| Formula | Space group | Case | Functional | Remark | Result | experimental value |
|---|---|---|---|---|---|---|
| CrS<sub>2</sub> | I-42d, no. 122 | - | rev-vdW-DF2 | doubtful: the cells may be in different spin or electronic states, so their differences needn't come from the stated change | calculated density 3.023 g/cm^3; avg. NN distance r<sub>NN</sub> 2.172 Å; cell length a 5.100 Å; smallest separation between any chromium atom and another atom 2.172 Å | - |
| Pb<sub>2</sub>MnS<sub>3</sub> | C2/m, no. 12 | +1.6% biaxial strain in the (100) plane | DFT-PBEsol | - | maximum first-shell bond length around sulfur 2.969 Å; strain along the (100) plane normal -1.839 % | - |
| SrPbHf<sub>2</sub>O<sub>6</sub> | Amm2, no. 38 | - | MACE-MPA-0 (machine-learned potential) | - | volume per atom 14.3 Å³/atom | - |
| diamond cubic Si | Fd-3m, no. 227 | - | MS2 | without LO-TO splitting | highest phonon wavenumber at q = 0 (without LO–TO splitting) 537 cm^-1 | highest zone-centre phonon = 520 cm⁻¹ (diamond cubic, single crystal, micro-Raman) |
| YAlN<sub>2</sub> | Pm, no. 6 | - | HSEsol | - | calculated band gap 2.02 eV | - |
| CoPdGe | P4/nmm, no. 129 | on the lattice of TiPdGe | DFT (LDA) | - | magnetization M 0.21 μB/atom | - |
| LiSrGaP<sub>2</sub> | I-4m2, no. 119 | - | SevenNet-l3i5 (machine-learned potential) | - | frequency of the lowest Γ-point optical mode (negative values denote imaginary frequencies) 50.04 cm^-1 | - |
| MnP-type NiSi | Pnma | +2.25% shear strain between [100] and [001] | DFT-PBE | doubtful: the k-mesh, or the interpolation on it, may be too coarse | near-Fermi-level density of states (DOS, window half-width ≈ 0.2 eV) 0.287 states/eV per atom | - |
| 4H-ZnS | P63mc | started as P63mc (form 2) | PET-OMat-S (machine-learned potential) | - | ΔH<sub>f</sub> -0.82 eV/atom | ZnS (F-43m): formation enthalpy = -206 kJ/mol (298 K, thermochemical tables) |
| TiSiO<sub>4</sub> | F-43m, no. 216 | - | DFT-HSE06 | - | calculated band gap 5.70 eV | - |
| ordered Ba<sub>0.5</sub>Sr<sub>0.5</sub>HfO<sub>3</sub> | Imm2, no. 44 | - | vdW-DF-C09 | - | volume per atom 14.0 Å³/atom | - |
| ordered CsAg<sub>2</sub>Cl<sub>2</sub>I<sub>0.5</sub>Br<sub>0.5</sub> | Pm, no. 6 | -1.6% uniaxial strain along [001] | DFT-r2SCAN | - | calculated minimum vertical band gap 2.611 eV | - |
| GeSnSeTe | P-6m2 | - | DFT (LDA) | - | near-Fermi-level density of states (DOS, window half-width ≈ 0.2 eV) 0.156 states/eV per atom | - |
| In3B4As3Sb4 | R3m | - | DFT-PBE | - | near-Fermi-level density of states (DOS, window half-width ≈ 0.4 eV) 0.163 states/eV per atom | - |
| HfTiGe2 | Cmmm | +3% uniaxial strain along [010] | DFT-PBE | - | cell length a 3.839 Å; unit-cell edge length b 5.008 Å; unit-cell parameter c 7.479 Å; calculated density 8.583 g/cm^3; avg. NN distance r<sub>NN</sub> 2.649 Å; shortest center-to-vertex distance in the Hf coordination polyhedron 2.743 Å | - |
| V<sub>2</sub>Al<sub>5</sub> | P4/mbm, no. 127 | +0.5% uniaxial strain along [100] | MACE-MPA-0 (machine-learned potential) | - | E(ε) − E(0) 0.253 meV per atom; uniaxial normal stress (compression negative) 1.028 GPa | - |